| compound | symmetry | case | experiment | method | remark | result |
|---|---|---|---|---|---|---|
| tetragonal BaSr₈Ca₄ | I4/m, No. 87 | (100) slab, 14.8 Å thick | - | HSE03 | doubtful: it includes the strain energy of another functional's geometry | surface energy σ 0.42 J m⁻² |
| MnAl | I41/amd | - | MnAl (τ, P4/mmm): ordered moment 1.94 μB (for Mn) | AM05 | - | density of states N(E) averaged over approximately EF ± 0.2 eV 0.692 states/eV per atom; average electron speed at the Fermi level 3.234 10⁵ m/s; DOS spin polarization near EF -7.12 %; maximum atom-resolved spin moment 2.658 Bohr magnetons |
| BaIrNiCu | R3m | - | - | r²SCAN | doubtful: it includes the strain energy of another functional's geometry | formation energy per atom -0.13 eV per atom |
| ε-TaN | P-62m, No. 189 | - | volume 11.34 Å³/atom (diffraction) | PET-MAD-S 1.6 (machine-learned potential) | - | atomic volume 11.5 Å³/atom |
| tetragonal FePd₈ | I4/mmm, No. 139 | (100) slab, 8.2 Å thick | - | PBEsol | - | net magnetization 0.65 Bohr magnetons per atom |
| triclinic Ge₃Si | P-1, No. 2 | point defect V_Ge⁰ (site 2 of 6), Si-rich case, periodic cell with 32 atoms | - | PBEsol | doubtful: it relaxed to a cell whose proportions differ from the given one's by over 8% | formation energy E_f 2.26 eV |
| HfSnSi2O8 | Cmmm | neutral Hf-on-Si antisite, 24-atom cell | - | TPSS | - | calculated widest band gap in the vicinity of the Fermi level 3.409 eV; calculated occupied-unoccupied gap 3.409 eV |
| rhombohedral Al₆C₃N₂ | R-3m, No. 166 | - | - | r²SCAN0 | doubtful | calculated widest band gap in the vicinity of the Fermi level 1.309 eV |